Calculated properties

* PdSn₇W₈O₃₂ (C2, #5): DFT-r2SCAN bulk modulus 82 GPa
* orthorhombic gadolinium nickelate: DFT-r2SCAN elongation of the equilibrium shape 1.05, flatness of the equilibrium shape 1, share of the equilibrium shape on its main form of face 62 %, mean surface energy of the equilibrium shape 1.44 J/m², formation energy of a 5 nm particle -2.337 eV per atom, sphericity of the equilibrium shape 0.93
* CuMgInTe₃ (C222₁, #20): an optimally tuned hybrid (PBE-based) tuned share of exact exchange at short range 34.3 %, spread of the Wannier function that it's tuned on 7.37 Å²
* BiInS₂ (P2₁/m, #11): DFT-r2SCAN net magnetic moment 0.0 μB per atom
* Ta₈Rh(1 1 0) (I4/mmm, #139): DFT-r2SCAN surface energy 2.5 J/m²
* HoCoSi (Pnma), (101) surface, no spin: DFT-r2SCAN surface energy 1.2 J/m²
* ordered Mg₀.₇₅Cd₀.₂₅S (I4̄2m, #121): DFT-HSE06 theoretical least direct gap 3.86 eV
* lithium hexafluoroantimonate(V) (R3̄, #148): DFT-HSE06 theoretical least direct gap 7.70 eV
* potassium metathioborate (R3̄c, #167): r²SCAN+rVV10 formation energy -1.0 eV per atom
* Zr₆NiGa₂(112̄0) (P6̄2m, #189): DFT-r2SCAN adsorption energy of H by r2SCAN -1.25 eV
* Y₄IrIn (F4̄3m, #216): DFT-PBEsol density 7.14 g/cm³, energy above competing phases -7 meV/atom, states at Fermi level 0.73 per eV per atom
* La₃Sn (Pm3̄m, #221): r²SCAN+rVV10 density 7.04 g/cm³, energy above competing phases -10 meV/atom, cohesive energy 4.59 eV/atom, states at Fermi level 1.26 per eV per atom
* Y₃Ni₂Al₉ (Immm, #71): DFT-r2SCAN density 4.14 g/cm³, energy above competing phases 53 meV/atom, cohesive energy 4.41 eV/atom, states at Fermi level 0.37 per eV per atom
* NaMnF₄ (P2₁/c, #14): DFT-r2SCAN (remark: the magnetic order is undecided) largest atomic moment 3.24 μB, magnetisation 0.61 T, lead of parallel spins over the best other order 0.0 meV per magnetic atom [measured: ordered moment 3.5 μB (for Mn, 4 K, neutron powder diffraction)]
* Ca3AgAl3Ge2 (P-62m): r²SCAN+rVV10 bulk modulus 55 GPa
* BaCu₃O₄(0 0 1) (Cmmm, #65): DFT-r2SCAN (remark: on (001), next to Cu and O) energy of H2's fragments side by side in r2SCAN 0.17 eV
* HfGe₂Te₄ (R3̄m, #166): r²SCAN+rVV10 formation energy -0.4 eV per atom
* Hg₈Cd₃WTe₈S₄ (Cm, #8): DFT-HSE06 theoretical band gap 0.0 eV
* SrCd₂As₂ (P3̄m1, #164), V_{Cd}⁰, Cd-rich limit: DFT-r2SCAN formation energy 1.8 eV
* K₃AuGe₄ (Pmmn, #59): DFT-r2SCAN volume 30 Å³ per atom [measured: volume 30.13 Å³/atom (diffraction)]
* BaTaO₃(1 1 1) (Pm3̄m, #221): r²SCAN+rVV10 work function 2.6 eV
* CdZnSn₂As₄(1 0 2) (I4̄, #82): DFT-r2SCAN surface energy 0.6 J/m²
* Hf2Si (I4/mcm), (312) surface: DFT (LDA) surface energy 2.5 J/m²
* Nd₄GeS₃(1 0 0) (I4/mmm, #139): DFT-r2SCAN (remark: on (100), N next to Nd, H to Ge and Nd) barrier to splitting adsorbed NH3 in r2SCAN 1.17 eV, barrier to splitting gaseous NH3 in r2SCAN 0.37 eV, energy of NH3's fragments side by side in r2SCAN -0.14 eV, transition-state energy for splitting NH3 in r2SCAN 0.374 eV
* Y4In2O (I4/mmm), (001) surface: DFT-r2SCAN ionization potential 3.2 eV
* lead(II) arsenite (P2₁/c, #14): DFT-r2SCAN shear modulus 12 GPa, Young's modulus 30 GPa
* Li7NbO6 (P1): r²SCAN+rVV10 volume 9 Å³ per atom
* In₅Bi₂Te(2 0 1̄) (Cm, #8): r²SCAN+rVV10 surface energy 0.5 J/m²
* orthorhombic perovskite PZO (Pbam, #55): DFT-HSE06 volume 14 Å³ per atom [measured: volume 14.25 Å³/atom (300 K, diffraction)]
* Ni₇PdSi₈(2 0 1̄) (P1̄, #2), without spin polarization: DFT-r2SCAN work function 4.7 eV
* Mg5Ti13O30 (Pm): DFT-r2SCAN bulk modulus 180 GPa
* CsCl-type CaPd(1 1 1): DFT-r2SCAN surface energy 0.9 J/m²